Simulation summary

eta2-AlCu [#12], ε<sub>biax</sub> = +1.6% in the (100) plane / EAM (force field) / E<sub>strained</sub> − E<sub>unstrained</sub>: 4.684 meV atom⁻¹ / avg. in-plane stress (+ = tension): 3.237 GPa
tetragonal BaNi<sub>2</sub>As<sub>2</sub> [#139], [001] axis strained by +2%, remaining dimensions unchanged / PBE / density of states at the Fermi level: 0.785 states/eV per atom / E<sub>strained</sub> − E<sub>unstrained</sub>: 1.648 meV atom⁻¹ / applied uniaxial stress (σ > 0 for tension): 1.384 GPa
HfSnTe4 [#82], biaxially strained by -1.2% in the (001) plane / PBE / E<sub>strained</sub> − E<sub>unstrained</sub>: 0.364 meV atom⁻¹ / avg. in-plane stress (+ = tension): -0.087 GPa
titanium diselenide [#137] / LDA / atomic volume: 20.1 Å³ per atom; vs expt.: TiSe2 (P-3m1): volume = 21.60 Å³/atom (diffraction)
SrCaRuO4 [I4mm] / PBEsol / E<sub>f</sub>: -2.19 eV/atom
HfNbN<sub>2</sub> [#5] / PBEsol / average DOS within approximately ±0.4 eV of the Fermi level: 0.340 states/eV per atom / energy per atom referenced to the C2/m atomic arrangement: 19.11 meV atom⁻¹
rock-salt thallium iodide / HSE06@PBE / calculated minimum direct band gap: 2.722 eV; vs expt.: TlI (Cmcm): band gap = 2.8 eV
barium sulfide [#225], cell parameters taken from PbS / r²SCAN / calculated minimum direct band gap: 2.039 eV; vs expt.: unstrained BaS (NaCl structure, Fm-3m): smallest direct gap = 3.94 eV (2 K, at X)
GaAl<sub>2</sub>N<sub>3</sub> [#164], ε<sub>biax</sub> = +1.2% in the (0001) plane / PBE / E<sub>strained</sub> − E<sub>unstrained</sub>: 4.964 meV atom⁻¹ / avg. in-plane stress (+ = tension): 7.527 GPa
open-framework silicon (Si24) / GLLB-SC / harmonic mean of the directional hole effective masses: 0.316 m_0; vs expt.: Si (phase not stated): hole mass = 0.16 m_e (smallest effective mass)
fluorite MgF2 [Fm-3m] / PBE / mass per unit volume: 3.313 g/cc / average nearest-neighbour interatomic distance: 2.165 Å / a: 4.999 Å / average of the 8 shortest interatomic distances from the Mg site: 2.165 Å; vs expt.: MgF2 (P42/mnm): density = 3.18 g/cm³ (Irtran 1)
Ge<sub>2</sub>InScTe<sub>5</sub> [#164] / rev-vdW-DF2 / mass per unit volume: 5.977 g/cc / average nearest-neighbour interatomic distance: 2.875 Å / a: 4.148 Å / c: 35.17 Å / average of the 6 shortest interatomic distances from the Sc site: 2.941 Å